Computed values

Calculations on MnF3 (Pm-3m) with WC yield a largest spin moment on one atom of 3.663 μB. Experiment gives MnF3 (monoclinic, C2/c) an ordered moment of 4 μB (for Mn, 4.2 K).
With r2SCAN+rVV10, we obtain for Ni₂Ag₃ (R3̄m, #166) (remark: doubtful) a largest spin moment on one atom of 0.576 μB.
Calculations on paramontroseite VO2 (Pnma) (-1% biaxial strain in the (001) plane) with HISS yield a largest spin moment on one atom of 0.869 μB, an energy relative to the unstrained cell of 2.084 meV/atom and a mean in-plane stress, positive in tension of -2.785 GPa.
Calculations on manganese gallium sulfide (MnGa₂S₄) (I4̄, #82) (ε_biax = -3% in the (001) plane) with r2SCAN+rVV10 yield a largest spin moment on one atom of 4.291 μB, an energy relative to the unstrained cell of 6.809 meV/atom and a mean in-plane stress, positive in tension of -1.777 GPa.
With MS-B86bl, we obtain for TiV₂MoO₆ (R3, #146) (ε_biax = +1.2% in the (112̄0) plane) (remark: doubtful) a largest spin moment on one atom of 1.967 μB.
Calculations on lanthanum cobaltate (LaCoO₃) (Imma, #74) (lattice fixed to that of LaAlO₃) with HISS yield a largest spin moment on one atom of 0.031 μB.
With SOGGA, we obtain for plutonium(III) chloride (PuCl₃) (P6₃/m, #176) (ε_biax = +3% in the (0001) plane) a largest spin moment on one atom of 5.001 μB, an energy relative to the unstrained cell of 6.011 meV/atom and a mean in-plane stress, positive in tension of 1.328 GPa.
Calculations on copper(II) orthovanadate (Cu₃V₂O₈) (P1̄, #2) with PBEsol+SOC yield a largest spin moment on one atom of 0.567 μB and a largest orbital moment on one atom, in size of 0.078 μB.
With TM, we obtain for Cs2PuCl6 (P-3m1) a largest spin moment on one atom of 4.273 μB.
Calculations on NbMo₂CrO₆ (R3, #146) (lattice fixed to that of VMo₂CrO₆) with DFT-r2SCAN (remark: doubtful: two programs disagree under PBEsol) yield a largest spin moment on one atom of 2.089 μB.
Calculations on Mn₂OSe (I4̄2d, #122) with DFT-r2SCAN (remark: not the ground state) yield a largest spin moment on one atom of 4.232 μB.
With DFT (LDA), we obtain for copper(I) chromite (CuCrO₂) (Cmcm, #63) (pressurized to 4.5 GPa) a largest spin moment on one atom of 2.774 μB. Measurements on CuCrO2 (R-3m) find an ordered moment of 2.8 μB (for Cr, give or take 0.2, the largest moment of an elliptical helix, at 5 K, by neutron diffraction, on a single crystal).
With LDA+U, we obtain for MnPtCl₆ (R3̄, #148) a largest spin moment on one atom of 4.567 μB.
Calculations on Ba₂OsBiO₆ (R3̄, #148) (pressurized to 3 GPa) with r2SCAN+SOC (remark: not the ground state) yield a largest spin moment on one atom of 2.040 μB and a largest orbital moment on one atom, in size of 0.079 μB.
Calculations on MgMnC₂O₆ (R3̄, #148) with DFT (LDA) yield a largest spin moment on one atom of 4.818 μB.
Calculations on BaMo₂O₄ (Imma, #74) with BEEF-vdW yield a largest spin moment on one atom of 2.215 μB.
With DFT-HSE06, we obtain for Cs₂VI₃F (Immm, #71) (+3% strain along [010], no Poisson relaxation) a largest spin moment on one atom of 2.487 μB, an energy relative to the unstrained cell of 3.659 meV/atom and a uniaxial stress, positive in tension of 0.984 GPa.
Calculations on Sr₂Fe₂OSe₂F₂ (I4/mmm, #139) (pressurized to 12 GPa) with DFT-r2SCAN yield a largest spin moment on one atom of 3.388 μB.
With DFT-r2SCAN, we obtain for manganous sulfide (MnS) (I4̄m2, #119) a largest spin moment on one atom of 4.270 μB. In the lab, MnS (α, Fm-3m) shows an ordered moment of 5 μB (for Mn, 4.2 K).
With r2SCAN+rVV10, we obtain for CrCdAlF₆ (P312, #149) (lattice fixed to that of CrCdInF₆) a largest spin moment on one atom of 2.566 μB.
Calculations on chromium(IV) oxide (CrO₂) (Fm3̄m, #225) (lattice fixed to that of WO₂) with DFT-PBEsol yield a largest spin moment on one atom of 2.314 μB.
Calculations on CoPtBr₆ (R3̄, #148) with DFT-HSE06 yield a largest spin moment on one atom of 2.693 μB.
With DFT-HSE06, we obtain for manganese selenogallate (MnGa₂Se₄) (I4̄2m, #121) a largest spin moment on one atom of 4.531 μB. In experiments on MnGa2Se4 (I-4), the ordered moment is 4.8 μB (for Mn, neutron powder diffraction at 4.2 and 3 K).
With DFT (LDA), we obtain for CrMo (Fd3̄m, #227) (lattice fixed to that of VMo) a largest spin moment on one atom of 0.000 μB.
With HISS, we obtain for CuBi₂CrO₆ (C2/m, #12) a largest spin moment on one atom of 1.805 μB.
Calculations on HgMnSSe (Cm, #8) with DFT-HSE06 (remark: not the ground state) yield a largest spin moment on one atom of 4.546 μB.
With AM05+U, we obtain for CrSbF₆ (R3̄, #148) ([11̄00], [0001] shear strain component = +3%) a largest spin moment on one atom of 2.909 μB.
Calculations on BaSrIrNiO₆ (F4̄3m, #216) with DFT-HSE06 yield a largest spin moment on one atom of 1.793 μB.
With Hartree-Fock, we obtain for Ag₂FeSiS₄ (Fmm2, #42) a largest spin moment on one atom of 3.776 μB.
Calculations on SrTiF₅ (C2/c, #15) with DFT (LDA) yield a largest spin moment on one atom of 0.887 μB.
Calculations on GeCu₂O₄ (Fddd, #70) (ε_biax = +1% in the (110) plane) with r2SCAN+D3(BJ)-ATM yield a largest spin moment on one atom of 0.684 μB. As measured, GeCu2O4 (I41/amd) has an ordered moment of 0.89 μB (for Cu, roughly, at 2 K, by neutron diffraction, on a powder).
With DFT (LDA), we obtain for NiZrO3 (R-3) a largest spin moment on one atom of 1.512 μB.